DFT results

compound & space group & system & method & remark & result & measured \\
\hline
gallium and lanthanum co-doped AlN, rocksalt phase, at 12.5% and 12.5% of the cation sites, respectively & - & stress-free, one quasi-random Al36Ga6La6N48 cell & LDA & not checked against measurements & a lattice parameter 4.284 Å & - \\
perovskite-type SrZrO$_3$ in which tin replaces 4 of the zirconium atoms in 8 formula units & - & one quasi-random cell, stress-free, space group P-1, pseudocubic axes a ≤ b ≤ c & PBEsol & not checked against measurements & unit cell parameter a 4.061 Å; lattice parameter b 4.069 Å; cell length c 4.070 Å; V/Z 67.27 Å3; mean angle subtended at a shared anion by adjacent octahedral cations 156.2 deg; largest departure of a unit-cell angle from 90° 0.4 deg & - \\
layered hexagonal (held flat) AlN with Mg on 8.33% of the cation sites and Ti on 8.33% of the cation sites & - & clamped to the wurtzite phase's (0001) plane at +2% biaxial strain, one quasi-random Al40Mg4Ti4N48 cell & PBEsol & not checked against measurements & a lattice parameter 3.219 Å; c-axis length 4.311 Å & - \\
AlN:Ca,Ge (4.17 and 4.17 cat%, respectively), layered hexagonal structure with the layers fixed flat & - & stress-free, one quasi-random Al44Ca2Ge2N48 cell & PBEsol & not checked against measurements & a lattice parameter 3.329 Å; c-axis length 4.190 Å & - \\
rock salt GaN with Ca on 8.33% of the cation sites and Nb on 4.17% of the cation sites & - & stress-free, one quasi-random Ga42Ca4Nb2N48 cell & LDA & not checked against measurements & a lattice parameter 4.258 Å & - \\
AlN:Ca,Sn (16.7 and 16.7 cat%, respectively), layered hexagonal structure with the layers fixed flat & - & stress-free, one quasi-random Al32Ca8Sn8N48 cell & r2SCAN & not checked against measurements & a lattice parameter 3.471 Å; c-axis length 4.433 Å & - \\
B1 CaO with 1 substitutional Sr on the Ca sublattice per 16-formula-unit supercell & - & stress-free, space group Im-3m, pseudocubic axes a ≤ b ≤ c & LDA & not checked against measurements & unit cell parameter a 4.731 Å; lattice parameter b 4.731 Å; cell length c 4.731 Å; V/Z 26.48 Å3 & - \\
rock-salt CaO with 4 Ba for Ca in 16 formula units & - & one quasi-random cell, stress-free, space group P1, pseudocubic axes a ≤ b ≤ c & PBEsol & not checked against measurements & unit cell parameter a 4.922 Å; lattice parameter b 4.974 Å; cell length c 5.021 Å; V/Z 30.73 Å3; largest departure of a unit-cell angle from 90° 0.8 deg & - \\
WC (tungsten carbide) & P$\bar{6}$m2 & WC-type structure, under a constant hydrostatic tension of 2 GPa & r2SCAN & - & unit-cell parameter a 2.917 Å; unit cell dimension c 2.840 Å & WC (hexagonal WC, P-6m2) at ambient pressure: a = 2.906, c = 2.837 Å (ceramic, X-ray diffraction) \\
polar orthorhombic ZrO$_2$ (space group Pca2_1) with 6.25% of the cations replaced by Y and 3.12% by Mo & - & stress-free, one quasi-random Zr29Y2MoO64 cell & LDA & not checked against measurements & a lattice parameter 5.221 Å; lattice constant b 5.028 Å; c-axis length 5.043 Å & - \\
Mg-Ti codoped zincblende Al$_{0.67}$Sc$_{0.33}$N with 4.17% and 4.17% of the cations replaced, respectively & - & stress-free, one quasi-random Al28Sc16Ti2Mg2N48 cell & PBEsol & not checked against measurements & a lattice parameter 4.554 Å & - \\
RbNbO$_3$ in its perovskite form & - & stress-free, space group Amm2, pseudocubic axes a ≤ b ≤ c & PBEsol & the perovskite cell is probably only metastable; one mode may be slightly unstable & unit cell parameter a 3.984 Å; lattice parameter b 4.111 Å; cell length c 4.111 Å; V/Z 67.33 Å3 & - \\
polar orthorhombic (Pca21) HfO2 with Tb on 6.25% of the cation sites and compensating vacancies on 1.56% of the O sites & - & stress-free, one quasi-random Hf30Tb2O63 cell & HSE06 & not checked against measurements & a lattice parameter 5.264 Å; lattice constant b 5.053 Å; c-axis length 5.093 Å & - \\
InAs (indium arsenide) & F$\bar{4}$3m & under a constant hydrostatic pressure of 8 GPa & PBEsol & - & unit-cell parameter a 5.867 Å & InAs (cubic, F-43m) at ambient pressure: a = 6.06 Å \\
cation–anion codoped Pca2₁ Hf$_{0.5}$Zr$_{0.5}$O$_2$ (Al on 3.12% of cation sites, H on 1.56% of anion sites) & - & stress-free, one quasi-random Zr16Hf15AlO63H cell & r2SCAN & not checked against measurements & a lattice parameter 5.265 Å; lattice constant b 5.037 Å; c-axis length 5.061 Å & - \\
polar orthorhombic HfO$_2$ (space group Pca2_1) with 3.12% of the cations replaced by Si and 3.12% by Ce & - & stress-free, one quasi-random Hf30SiCeO64 cell & PBEsol & not checked against measurements & a lattice parameter 5.246 Å; lattice constant b 5.015 Å; c-axis length 5.045 Å & - \\